| compound | symmetry | case | theory | result | measured |
|---|---|---|---|---|---|
| SnPbZrTiO₆ | Imm2, #44 | -2.4% (001) biaxial strain | r2SCAN | atomic volume 14 Å3/atom | - |
| CaF2-type NiSi₂ | - | uniaxial strain ε = +1.5% along [001] | PET-MAD-S 1.6 (machine-learned potential) | lowest Γ-point phonon frequency excluding acoustic modes (imaginary reported as negative) 308.7 1/cm | - |
| B1-MoN | - | - | PBE | atomic volume 10 Å3/atom | MoN (P63mc): volume = 10.01 Å³/atom (diffraction) |
| Pb₄SnSeTe₄ | R3m, #160 | - | PBE | atomic volume 34 Å3/atom | - |
| Mg2PbSiP4 | I-4 | at 10 GPa | r2SCAN+rVV10 | calculated bandgap energy 1.1 eV | - |
| cubic perovskite KCdF₃ | - | - | PBEsol | lowest Γ-point phonon frequency excluding acoustic modes (imaginary reported as negative) -46.25 1/cm | - |
| Mg₂ZrSiO₆ | R3, #146 | - | PBEsol | electron band mass 0.77 m_e | - |
| Ca₂SeTe | P6̄m2, #187 | - | optB88-vdW | calculated E_g (direct) 1.935 eV | - |